1. Au2GeS3 in Cc: GW (G0W0 from HSE06) calculated energy band gap 1.12 eV
2. Cu4HgHf in #216: DFT (LDA) calculated energy band gap 0.00 eV
3. GaIn3P2As2 in #38: r2SCAN+D4 calculated energy band gap 0.44 eV
4. HfZnN2 in #122: QSGW calculated energy band gap 3.85 eV
5. Al6Zn2Rh in #189: DFT (LDA) calculated energy band gap 0.00 eV
6. beryllium (Be) in #194, +3.6% shear strain between [0001] and [11-20]: MN12-SX calculated energy band gap 0.00 eV; vs experimental value: unstrained Be (P63/mmc): band gap 0 eV (a metal, no gap)
7. LiBGeO4 in I-4: QSGW calculated energy band gap 9.24 eV
8. Ga3MgCa in #119: HSE12 calculated energy band gap 0.00 eV
9. Sn3Si6C in #8: TPSS calculated energy band gap 0.00 eV
10. AgRb5O2Te in #123: AM05 calculated energy band gap 1.34 eV
11. Zn4S2SeTe in Cm, on the lattice of Sn4S2SeTe: DFT-HSE06 calculated energy band gap 1.76 eV
12. CaBa4Te5 in #139: RS-DDH calculated energy band gap 2.55 eV
13. CsNaS in P42/mmc: M08-SO calculated energy band gap 3.33 eV
14. Pb4CdTe5 in I4/m: TASK calculated energy band gap 0.63 eV
15. B2NP in #122: DFT-HSE06 calculated energy band gap 3.34 eV
16. SnGe4Si in #44, at 3 GPa: optB88-vdW calculated energy band gap 0.00 eV
17. wurtzite CdTe in P63mc: r2SCANh+SOC calculated energy band gap 1.46 eV; vs experimental value: CdTe (P63mc): band gap 1.47 eV (film, UV-Vis absorption)
18. Al3Ni2 in #194: DFT-HSE06 calculated energy band gap 0.00 eV
19. TaVGe4 in #12, at 10 GPa: DFT (LDA) calculated energy band gap 0.00 eV
20. Sb3AlAs4 in #156, on the lattice of In3AlAs4: DFT-HSE06 calculated energy band gap 0.00 eV
21. OsInO4 in P21/c: DFT-r2SCAN calculated energy band gap 0.00 eV
22. Ga2Pd2MgCa in #164: HISS calculated energy band gap 0.00 eV
23. Ti2Sr2Ba2Te7Se in #1: DFT-HSE06 calculated energy band gap 1.68 eV
24. BaZnOTe in Cmcm: DFT-r2SCAN calculated energy band gap 2.01 eV
25. WTa2B6 in #166: HISS calculated energy band gap 0.00 eV
26. Ca2TiO4 in Pbam: DFT-HSE06 calculated energy band gap 4.33 eV
27. Zn4HfAl in #191: DFT-HSE06 calculated energy band gap 0.00 eV
28. Ba4SiGe3O12 in P1: DFT-HSE06 calculated energy band gap 5.49 eV
29. HgCdZnO3 in #1: DFT-HSE06 calculated energy band gap 0.55 eV
30. CdMgGe2As4 in #82: AM05 calculated energy band gap 0.25 eV
31. InGaSbAs in P4/nmm: HISS calculated energy band gap 0.00 eV
32. aluminum vanadate (AlVO4) in #63: mBJ calculated energy band gap 3.81 eV